First-principles data

When RbAgGaF5 (space group Pmmm, #47) is calculated with DFT (LDA) (remark: doubtful), the harmonic mean of the directional hole effective masses is 6.498 m₀.
When La2NiAg (space group R3m, #160) is calculated with DFT-HSE06, the DOS within ~0.2 eV of EF is 0.717 states/eV per atom and the mean carrier speed at the Fermi energy is 3.666 10⁵ m/s.
When LiVI3 (space group P63/mmc) is calculated with DFT-PBEsol (remark: not the ground state), the calculated bandgap is 0.0 eV.
When EuAg2GaGe (space group I4mm) is calculated with DFT-PBEsol, the cell volume per atom is 20 A^3/atom.
We ran DFT-HSE06 on Ti3TaZn2 (space group P-3m1) and found that its E_form is 0.0 eV/atom.
When HgSnSe (space group Cmme) (+1% biaxial strain in the (001) plane) is calculated with rVV10, the DOS within ~0.2 eV of EF is 0.121 states/eV per atom, the E_strain is 1.731 meV per atom and the mean in-plane stress σ∥ (positive = tensile) is 0.907 GPa.
When Nb4GaGeC2 (space group P-6m2, #187) is calculated with DFT-PBEsol, the lowest optical phonon frequency at Γ (imaginary shown as negative) is 91.55 cm-1, the phonon contribution to the basal-plane electrical resistivity at 300 K is 16.55 μΩ-cm, the phonon resistivity ρph parallel to c at T = 300 K is 52.38 μΩ-cm, the electron-phonon coupling parameter is 0.390 and the electronic mean free path at T = 300 K is 6.907 nm.
We ran DFT-r2SCAN on Au2Al2SeS3 (space group C2, #5) (remark: without LO-TO splitting) and found that its highest optical phonon frequency at Γ is 418 cm-1.
We ran DFT-PBEsol on CaLa2InS (space group P4/mmm) and found that its DOS within ~0.4 eV of EF is 0.723 states/eV per atom and its maximum zone-centre phonon frequency ω_max of the modelled cell is 402.0 cm-1.
We ran DFT-HSE06 on CoPd3 (space group P4/mmm, #123) (-2% biaxial strain in the (001) plane) and found that its total magnetic moment per atom is 0.8 μ_B/atom. As measured, unstrained CoPd3 (alloy, Fm-3m) has a saturation moment per atom of 0.85 μB (magnetic induction).
We ran MS-B86bl on La3C2 (space group P-3m1, #164) and found that its cell volume per atom is 26 A^3/atom.
When Ga4N3As (space group P3m1, #156) is calculated with DFT-HSE06, the calculated bandgap is 0.0 eV.
We ran SevenNet-l3i5 (machine-learned potential) on Sr3Ga2SnGe (space group Imm2, #44) and found that its lowest optical phonon frequency at Γ (imaginary shown as negative) is 30.26 cm-1.
We ran HSEsol on CsAuS2 (space group P4/mbm, #127) and found that its calculated smallest valence-to-conduction band gap at the same k-point is 2.441 eV.
When GeSc2S4 (space group R3m, #160) is calculated with DFT-HSE06, the calculated bandgap is 0.9 eV.
We ran DFT-r2SCAN on Pd2Tl3 (space group P-3m1) and found that its lowest optical phonon frequency at Γ (imaginary shown as negative) is 57.30 cm-1.
When LiAgPb2Br6 (space group R3, #146) is calculated with DFT-PBEsol, the second-order elastic constant C33 is 28.91 GPa, the second-order elastic constant C44 is 7.38 GPa, the Poisson's ratio (Hill) is 0.386, the polycrystalline longitudinal sound velocity is 2.412 km s⁻¹, the transverse elastic wave velocity in the polycrystal is 1.039 km s⁻¹ and the θD from the mean sound velocity is 112.8 K.
When TiPt2Se5Te (space group Cm, #8) is calculated with r2SCAN+SOC (remark: doubtful: the gap is so narrow that the bands may be crossed or inverted), the calculated bandgap is 0.1 eV.
We ran DFT-r2SCAN on TiHf2Ga (space group P4/mmm, #123) and found that its ρλ product along [001] is 12.95 10⁻¹⁶ Ω m².
When VRuF6 (space group R-3, #148) is calculated with r2SCAN+rVV10, the E_form is -2.6 eV/atom.
When Ir5Pt (space group Cmmm, #65) (+2% biaxial strain in the (001) plane, other dimensions held) is calculated with DFT-HSE06, the lowest optical phonon frequency at Γ (imaginary shown as negative) is 93.36 cm-1.
When YTaO4 (space group Pnc2, #30) (on the lattice of ScTaO4) is calculated with HISS, the calculated smallest valence-to-conduction band gap at the same k-point is 6.059 eV. As measured, unstrained YTaO4 (C2/c) has a band gap of 5.0 eV (transmittance).
When RuNO2F6 (space group Cmmm) is calculated with r2SCANh, the maximum local spin moment is 1.883 μ_B.
We ran DFT-HSE06 on NaCl-type CaTe (at 1.5 GPa) and found that its calculated bandgap is 2.3 eV. As measured, CaTe (Fm-3m) at ambient pressure has an optical gap of 4.1 eV.